Computed values

compound	space group	system	observed	theory	remark	result
ScAs<sub>3</sub>Se<sub>4</sub>Te<sub>2</sub>	Cm	-	-	mTASK	-	electron band mass 0.31 m0
BiInCs<sub>2</sub>I<sub>6</sub>	R-3	-	-	r²SCAN	-	lattice parameter a 8.985 Å; c-axis lattice parameter 21.20 Å; calculated density 4.540 g/cc; nearest-neighbor distance averaged over all atoms 3.289 Å
Zn<sub>3</sub>HgCdS<sub>5</sub>	R3m	-	-	r2SCAN-L	-	calculated direct band gap 1.070 eV
AlAgRb<sub>2</sub>Br<sub>6</sub>	Fm-3m	in the unit cell of Rb<sub>2</sub>AgAlCl<sub>6</sub>	-	GGA-PBEsol	doubtful	orientationally averaged electronic relative permittivity ε<sub>r</sub>,∞ 4.485; long-wavelength index of refraction (isotropic average) 2.118
Cu2ZnIn2Se2S3	Cm	-	-	r²SCAN	doubtful: the gap is so narrow that the bands may be inverted	electron band mass 0.08 m0
AlB<sub>2</sub>N<sub>3</sub>	P3m1	(11-20) biaxial strain, ε = -1%	-	DFT-LDA	-	atomic volume 7.1 Å³ per atom
AgIrW<sub>2</sub>	Pmmm	-	-	MACE-MPA-0 (machine-learned potential)	-	lowest optical-branch frequency at the BZ center (negative for an imaginary mode) 69.81 cm^-1
AuNa<sub>2</sub>F	R-3m	-	-	HSE	without LO-TO splitting	highest phonon wavenumber at q = 0 (without LO–TO splitting) 284 cm^-1
D022 TaAl3	I4/mmm	-0.5% biaxial strain in the (100) plane	-	GGA-PBEsol	without LO-TO splitting	highest phonon wavenumber at q = 0 (without LO–TO splitting) 363 cm^-1
barium metaniobate (BaNb<sub>2</sub>O<sub>6</sub>)	C2/m	-	BaNb2O6 (hexagonal): static permittivity = 42 (ceramic, at microwave frequency)	r²SCAN	-	ε<sub>s</sub> 16.3
GaRhLi<sub>2</sub>	F-43m	-	volume = 13.72 Å³/atom (diffraction)	r²SCAN	-	atomic volume 13.1 Å³ per atom
LaIrGa3	Fmm2	-	-	r²SCAN	-	average DOS within approximately ±0.4 eV of the Fermi level 0.530 states/eV per atom